Ag(C6H6N4)(PF6) (P-1): calculated and measured properties

Volume. Calculations give 10.53 Å³/atom with r2SCAN+rVV10. In the lab it is 11.32 Å³/atom (298 K, diffraction).